First-principles data

Q: What does PBEsol give for MnNi2In3 (P4/mmm) (pressurized to 6 GPa)?
A: The magnetic moment per atom is 0.00 μ_B/atom.

Task: estimate the HSE06 result for Fe5Pt4Ni (P4/mmm) (+0.75% uniaxial strain along [001]) (remark: doubtful).
Answer: energy difference ΔE with respect to the unstrained lattice 0.451 meV/atom

Q: What does HSE06 give for LuBiO4 (I41/amd) (remark: doubtful: two programs disagree under PBEsol)?
A: The calculated Eg (direct) is 2.458 eV.

Q: What does evGW0@r²SCAN give for magnesium hexafluorostannate (R-3) (pressurized to 10 GPa)?
A: The calculated band gap is 10.48 eV.

Task: estimate the r2SCAN result for Y2NiZn (P21/m) ([001] axis strained uniaxially by -1.6%).
Answer: DOS within ~0.2 eV of EF 0.808 states/eV per atom, energy difference ΔE with respect to the unstrained lattice 0.495 meV/atom and uniaxial tensile stress (negative in compression) -0.493 GPa

Task: estimate the OFR2 result for PbSbF5 (Cc).
Answer: calculated band gap 4.29 eV

Task: estimate the PBEsol+DMFT result for Ti2PtAl3 (R-3m).
Answer: maximum long-time d-shell magnetic moment in the paramagnetic phase 0.363 Bohr magnetons, maximum instantaneous local moment of a d shell 1.675 Bohr magnetons and quasiparticle mass enhancement 1.284

Task: estimate the rVV10 result for C14H12O8S4 (P-1) (+1% isotropic strain within the (001) plane).
Answer: atomic volume 11.1 Å^3/atom
As measured, unstrained C14H12O8S4 (P-1) has a volume of 11.43 Å³/atom (100 K, diffraction).

Q: What does r²SCAN+D3(BJ) give for Hf2TaSe4Te2 (C2/m) (+1.5% shear, axes [010] and [001])?
A: The DOS within ~0.2 eV of EF is 0.339 states/eV per atom, the energy difference ΔE with respect to the unstrained lattice is 0.576 meV/atom and the shear stress component is 0.474 GPa.

Task: estimate the r2SCAN result for Ni5AgIn9 (P31m) (+2% biaxial strain in the (0001) plane).
Answer: atomic volume 18.8 Å^3/atom

Q: What does r²SCAN+rVV10 give for HfTi2Se6 (C2/m)?
A: The atomic volume is 23.2 Å^3/atom.

Q: What does PBEsol give for Ir2Co7Ni (P3m1)?
A: The DOS within ~0.2 eV of EF is 1.097 states/eV per atom, the spin polarization ratio near the Fermi energy is -20.23 % and the maximum local spin moment is 1.687 Bohr magnetons.

Q: What does PET-OMat-S (machine-learned potential) give for HfTiMoPd (P4mm) (+3.6% biaxial strain in the (001) plane, other dimensions held)?
A: The energy difference ΔE with respect to the unstrained lattice is 44.78 meV/atom and the mean biaxial stress (tension positive) is 10.76 GPa.

Q: What does vdW-DF2 give for C20H14N4 (P-1) (pressurized to 1.5 GPa) (remark: doubtful)?
A: The direction-averaged hole mass mh (harmonic mean) is 1.930 m_e.

Task: estimate the mBJ result for Ca2GeSe4 (Cmmm).
Answer: electron effective mass m* 0.28 m_e

Q: What does r2SCAN give for Fe3PdNi12 (P4/mmm) (+4.5% shear, axes [001] and [110])?
A: The DOS within ~0.4 eV of EF is 0.735 states/eV per atom, the spin polarization ratio near the Fermi energy is -61.78 % and the maximum local spin moment is 3.134 Bohr magnetons.

Q: What does MACE-MPA-0 (machine-learned potential) give for HfAuGeSi (P4/nmm)?
A: The lowest q = 0 optical phonon frequency ν_opt (minus sign if imaginary) is -43.88 cm⁻¹.

Task: estimate the PBEsol result for MgCd2Hg2Te5 (Imm2) (+3% biaxial strain in the (001) plane) (remark: doubtful: the gap is so narrow that the bands may be crossed or inverted).
Answer: calculated Eg (direct) 0.134 eV

Q: What does r2SCAN give for cubic barium zirconium oxide?
A: The atomic volume is 14.9 Å^3/atom.
Experimentally, BaZrO3 (Pm-3m) has a volume of 14.73 Å³/atom (diffraction).

Q: What does r²SCAN+D3(BJ) give for COTe (R3m) ([11-20] axis strained uniaxially by +2%) (remark: doubtful)?
A: The direction-averaged hole mass mh (harmonic mean) is 1.542 m_e.

Task: estimate the PBEsol result for Ta2Ti2S6TeSe (Cm).
Answer: formation energy -1.13 eV atom⁻¹

Task: estimate the SevenNet-0 (machine-learned potential) result for Y3C2 (R-3m).
Answer: lowest q = 0 optical phonon frequency ν_opt (minus sign if imaginary) 79.65 cm⁻¹

Task: estimate the PET-OMat-S (machine-learned potential) result for Sr2LiPd4Sb3 (P-4m2).
Answer: formation energy -0.80 eV atom⁻¹

Q: What does rigid-ion Morse (force field) give for BaSrO2 (P-6m2) ([11-20] axis strained uniaxially by -1%)?
A: The energy difference ΔE with respect to the unstrained lattice is 0.387 meV/atom and the uniaxial tensile stress (negative in compression) is -0.662 GPa.

Task: estimate the r2SCAN result for MgPb3S3Se (R3m) (+3% isotropic strain within the (0001) plane).
Answer: calculated band gap 0.92 eV

Task: estimate the MEAM (force field) result for MoPt4 (I4/m).
Answer: G_VRH 66.59 GPa, E_Hill 184.6 GPa, elastic stiffness constant C11 362.6 GPa, elastic stiffness constant C12 233.8 GPa, elastic stiffness constant C13 230.4 GPa and elastic stiffness constant C33 327.1 GPa

Q: What does r2SCAN give for HfZr3Co4Pt4In4 (P-43m)?
A: The atomic volume is 17.0 Å^3/atom.

Task: estimate the RPA@r²SCAN result for Ti2NbWC3 (Cm) (remark: doubtful: it includes the strain energy of another functional's geometry).
Answer: formation energy -0.66 eV atom⁻¹

Q: What does PBEsol give for CaCoAgSi2 (I-4m2)?
A: The formation energy is -0.36 eV atom⁻¹.

Q: What does PBEsol give for HZn2PS5 (P-1)?
A: The atomic volume is 19.6 Å^3/atom.

Task: estimate the B1WC result for Mo4S6TeSe (Pm).
Answer: calculated band gap 1.12 eV

Q: What does PET-MAD-S 1.6 (machine-learned potential) give for La2Fe2CoPtB4 (C222) ([001] axis strained uniaxially by +0.75%)?
A: The atomic volume is 14.2 Å^3/atom.